First-principles data

* InGa2SbAs2 in P3m1: mBJ (remark: doubtful: the gap is so narrow that the bands may be crossed or inverted) theoretical minimum direct energy gap 0.025 eV
* α-LiFeO2-type LiInO2: HSE06@PBE theoretical energy gap 3.33 eV; vs experiment: band gap 4.0 eV (tetragonal, powder, UV-vis diffuse reflectance)
* rutile SnO2 in P42/mnm: PBE formation enthalpy -1.44 eV per atom; vs experiment: formation enthalpy -580.8 kJ/mol, or -2.0066 eV/atom (298 K, combustion calorimetry)
* hexagonal BN, -1.5% biaxial strain in the (0001) plane: LDA (remark: doubtful) hole effective mass (harmonic mean over directions) 0.875 m0
* 2H-SiC in P63mc, -2.25% uniaxial strain along [11-20], other dimensions held: GFN1-xTB (tight binding) hole effective mass (harmonic mean over directions) 1.065 m0, strain energy 7.305 meV atom⁻¹, σ (uniaxial, tension positive) -9.329 GPa; vs experiment: unstrained SiC (6H, P63mc): hole mass 1 m_e (single overall value)
* ordered As2S1.5Te1.5 in R3m: MACE-MPA-0+D3(BJ) (machine-learned potential) atomic volume 24.6 Å^3/atom
* ordered HgTe0.75Se0.25 in P-43m, -0.8% uniaxial strain along [110]: PET-OMAD-S (machine-learned potential) atomic volume 33.1 Å^3/atom
* ordered Si0.25Ge0.75 in P-4m2, +3.6% biaxial strain in the (001) plane, other dimensions held: SevenNet-l3i5 (machine-learned potential) softest optical mode frequency at q = 0 (negative if unstable) 104.8 1/cm
* MgO in Fm-3m: PBE atomic volume 9.6 Å^3/atom; vs experiment: volume 9.34 Å³/atom (296 K, diffraction)
* Mg2CdZnO4 in P4mm: LDA electron effective mass m* 0.25 m0
* ordered Mg0.75Zn0.25O in Pm-3m: PBEsol atomic volume 9.4 Å^3/atom
* InSe, two-dimensional crystal, +0.75% biaxial strain in its plane: HSE06@PBE theoretical energy gap 1.87 eV
* FeIr2Ni4Ge in P4/mmm, -1.5% biaxial strain in the (100) plane: PBE atomic volume 12.2 Å^3/atom
* HgMg3S3Se in P3m1: PBE electron effective mass m* 0.15 m0
* VTaNb2N4 in P-6m2, P-6m2 order with 9% unlike pairs: LDA D(E) averaged from about 0.4 eV below to about 0.4 eV above E_F 0.180 states/eV per atom
* AuO2F6 in P-1, +1.5% biaxial strain in the (001) plane: r²SCAN+D3(BJ) atomic volume 12.7 Å^3/atom; vs experiment: unstrained AuO2F6 (P-1): volume 13.27 Å³/atom (diffraction)